Ni substituting for Au in AuLi3 (Fm-3m) (1 in 8) was studied in DFT-PBE, where its unit-cell parameter a equals 6.289 Å, its average bond length at the dopant site (8 nearest neighbors) equals 2.661 Å and its volumetric strain based on volume per atom equals -1.422 %.
Neutral hydrogen at an interstitial site (Hᵢ) in trigonal WTaSe₃Te (P3m1, no. 156) (simulation box of 24 atoms) was studied in optB88-vdW, where its density of states N(E) averaged over approximately EF ± 0.4 eV equals 0.328 states/eV per atom.
A two-dimensional (2D) nanosheet of rhombohedral SnSb₂Te₄ (R3̄m, no. 166) (thickness of 2 layers) was studied in DFT (LDA), where its ionization potential (IP) equals 4.84 eV.
Within DFT-PBE, the (001) surface of Sr2FeO4 (I4/mmm) (6.2 Å film) is found to have a WF of 2.48 eV.
α-HGaO₂(010) surface (4.5 Å thick) was studied in DFT-PBEsol, where its surface energy γ equals 1.25 J/m².
Within rev-vdW-DF2, cubic PtTiSi(110) surface (F4̄3m, no. 216) (6.3 Å thick) (remark: doubtful: it includes the strain energy of another functional's geometry) is found to have a surface energy γ of 2.34 J/m².
A neutral missing tin atom (v_Sn) in rhombohedral Sn₃TiS₈ (R3̄m, no. 166) (24 atoms per supercell, pure elements as reference) was studied in PET-OMat-S (machine-learned potential), where its E_f equals 1.88 eV.
The (11-20) surface of Ga3Al2NP4 (R3m) (7.5 Å film) was studied in DFT-PBE, where its ionization potential (IP) equals 5.60 eV.
The (10-10) surface of 1T-NiTe2 (P-3m1) (10.0 Å film) was studied in DFT-PBE, where its WF equals 4.72 eV. Experimentally, NiTe2 (P-3m1) has a work function of 4.5 eV (single crystal, (0001) face, 300 K, low-energy cutoff in two-photon photoemission).
Within DFT-HSE06, the (111) surface plane of diamond (C) (4.1-Å-thick slab passivated with hydrogen) is found to have an electron affinity (EA) of 0.94 eV.
Within r2SCAN+rVV10, triclinic BiSb₅Se₃Te₆ (P1, no. 1) is found to have a unit-cell parameter a of 4.215 Å, a unit cell dimension b of 11.17 Å and a c of 11.30 Å.
tetragonal Al₃Rh(110) surface (P4/mmm, no. 123) (6.0 Å thick) was studied in DFT-PBEsol, where its nearest-neighbor distance averaged over all atoms equals 2.592 Å, its film thickness (nucleus to nucleus) equals 4.164 Å and its separation of the closest pair of atoms equals 2.518 Å.
Within DFT-PBE, Ga2AlBi3 (P3m1) is found to have a unit-cell parameter a of 4.554 Å and a c of 11.13 Å.
Within DFT (LDA), the (11-20) surface of MnSiSb2 (P3m1) (4.0 Å film) (remark: doubtful: it includes the strain energy of another functional's geometry) is found to have a surface energy γ of 0.65 J/m².
Within revPBE+D3(BJ), a neutral missing fluorine atom (v_F) in tetragonal La₂SbF₂Cl (P4mm, no. 99) (simulation box of 24 atoms) is found to have a M_tot per cell of 1 μ_B and a largest single-site spin moment (m_max) of 0.057 μ_B.
Within MS2, a sheet of CdCl2-type CoCl2 (R-3m) (1 layer) is found to have a magnetic moment per atom of 1.00 μ_B/atom.
Within DFT-PBEsol, SnSi2CGe2 (Imm2) is found to have a density of states N(E) averaged over approximately EF ± 0.2 eV of 0.237 states/eV per atom.
Within DFT-PBEsol, BaNiSe2 (R-3m) is found to have a unit-cell parameter a of 4.087 Å and a c of 19.47 Å.
Within DFT-PBEsol, CuTe2I (P21/c) is found to have a separation of the closest pair of atoms of 2.523 Å.
Within rev-vdW-DF2, an iron dopant on a platinum site (Fe_Pt) (next to 3 S, 1 Se and 2 Te) in monoclinic Pt₃TeS₃Se₂ (Cm, no. 8) (1-in-9 replacement) is found to have a density of states N(E) averaged over approximately EF ± 0.4 eV of 0.324 states/eV per atom, a spin polarization near EF of -19.36 %, a M_tot per cell of 0.625 μ_B and a largest single-site spin moment (m_max) of 0.635 μ_B.
wurtzite CdSe (P63mc) was studied in PBE0@PBE, where its theoretical largest spacing between adjacent energy levels near the Fermi level equals 2.311 eV and its theoretical energy separation between the highest filled and lowest empty states equals 2.311 eV. Experiment gives it a band gap of 1.73 eV (bulk).
tetragonal HfO₂(100) surface (10.8 Å thick) was studied in DFT-PBEsol, where its electron affinity (EA) equals 2.00 eV. Measurements on HfO2 (phase not stated) find an electron affinity of 2.7 eV.
Within DFT (LDA), orthorhombic ordered In₀.₅Ga₀.₅Se₀.₇₅Te₀.₁₂₅S₀.₁₂₅ (Amm2, no. 38) is found to have a density of states N(E) averaged over approximately EF ± 0.4 eV of 0.069 states/eV per atom.
trigonal Al₄In₄Sc₃YN₁₂ (P3m1, no. 156) was studied in SevenNet-0+D3(BJ) (machine-learned potential), where its volume per atom equals 11.1 Å3/atom.